Simulation summary

## wurtzite InSb
LDA results
remark: without LO-TO splitting
highest optical phonon frequency at Γ: 181 cm⁻¹
lab value: InSb (F-43m): highest zone-centre phonon = 184.8 cm⁻¹

## BaCaHf2O6 in Fm-3m
PBE results
CBM effective mass: 0.49 m_e

## AlB2P2As in I-4m2
PET-OMAD-S (machine-learned potential) results
C44: 87.09 GPa

## Mg3SSe2 in I-4m2
PBE results
ΔEf: -1.2 eV/atom

## alpha-Sn in Fd-3m, +1.6% uniaxial strain along [001]
PET-OMAD-S (machine-learned potential) results
E(ε) − E(0): 1.020 meV/atom
uniaxial stress (+ tensile, − compressive): 0.576 GPa

## Sr3Zr2SnO9 in P4/mmm
HSE06@PBE results
theoretical smallest direct gap: 4.983 eV

## Li2Cd2NSb in R3m
PET-OMat-S (machine-learned potential) results
volume: 19 Å^3/atom

## TiWSi4 in Amm2, +1.6% biaxial strain in the (001) plane
PBE results
d_max from Ti to its first coordination shell: 2.710 Å
(001) out-of-plane strain: -1.126 %

## HfTa2W2Cr in C2/m, on the lattice of TiTa2W2Cr
PBEsol results
electronic density of states near the Fermi level (within about 0.2 eV): 0.454 states/eV per atom

## BaSrHfTiO6 in Pmmm, +0.5% biaxial strain in the (001) plane
PBE results
volume: 14 Å^3/atom

## GaIn3As2Sb2 in P3m1
PBEsol results
ΔEf: -0.1 eV/atom

## FeCo2Nb2O8 in C2/c
PBE+U results
unit-cell parameter a: 19.45 Å
b-axis length: 6.053 Å
unit-cell edge length c: 5.180 Å
β (conventional cell): 90.70 deg